DFT results

[LDA] Al3Fe4Si (space group P4/mmm): magnetic moment = 0.2 μB per atom
[rMS-RPBEl] TiRb2Cl5 (space group P4/mmm): magnetic moment = 0.1 μB per atom
[optPBE-vdW] MoNbTaZrS8 (space group Pm), 2 + 2 superlattice: magnetic moment = 0.1 μB per atom
[PBEsol+SOC] CoSmGe (space group P4/nmm): magnetic moment = 2.0 μB per atom
[HSE06] Cd4CoCu3 (space group P4/mmm): magnetic moment = 0.2 μB per atom
[optB86b-vdW] Ga2Co2Ir2FeHf (space group P-4m2): magnetic moment = 0.5 μB per atom
[optB88-vdW] quaternary Heusler GaCoFeMn (space group F-43m), 1 + 1 superlattice: magnetic moment = 0.8 μB per atom; vs lab value: GaCoFeMn (F-43m): saturation moment per atom = 0.8025 μB (5 K, SQUID magnetometry)
[PBEsol+SOC] HoOH (space group F-43m): magnetic moment = 1.3 μB per atom
[TASK] CoPt2 (space group I4/mmm): magnetic moment = 1.0 μB per atom
[r2SCAN] NiCoPt4 (space group P4/nmm), 2 + 2 superlattice: magnetic moment = 0.7 μB per atom
[WC] Cd3Tm (space group Pm-3m): magnetic moment = 0.3 μB per atom
[r2SCAN] MnCu (space group Pmmm), 1 + 1 superlattice: magnetic moment = 1.3 μB per atom
[r2SCAN] Ni4Co4N (space group I4/mmm), 1 + 1 superlattice: magnetic moment = 1.0 μB per atom
[r2SCAN] Co2Ni3Pt3Al4 (space group Pm), 1 + 1 superlattice: magnetic moment = 0.3 μB per atom
[r2SCAN] MoCoRhGa (space group P4/mmm), 2 + 2 superlattice: magnetic moment = 0.3 μB per atom
[PBEsol] Heusler AlCo2Ta: magnetic moment = 0.5 μB per atom; vs lab value: saturation moment per atom = 0.375 μB
[AM05] Ni2PdFe (space group P4/mmm): magnetic moment = 1.2 μB per atom
[LDA+U] L12 Al3Tm: magnetic moment = 0.3 μB per atom
[MS-PBEl] Ni6SrBa (space group R-3m), 2 + 2 superlattice: magnetic moment = 0.1 μB per atom
[LDA] GaCo3Zr4 (space group P4/mmm): magnetic moment = 0.0 μB per atom
[LDA] RuWCo2 (space group Pmm2), 1 + 1 superlattice: magnetic moment = 0.0 μB per atom
[r2SCAN] Zn2Eu2SiGe (space group P-6m2), 1 + 1 superlattice: magnetic moment = 2.3 μB per atom
[HSE06] Co2Ir4FeMn (space group Pmmm), 2 + 2 superlattice (remark: not the ground state): magnetic moment = 1.3 μB per atom
[r2SCAN] AlNiPdPt (space group Pmmm): magnetic moment = 0.2 μB per atom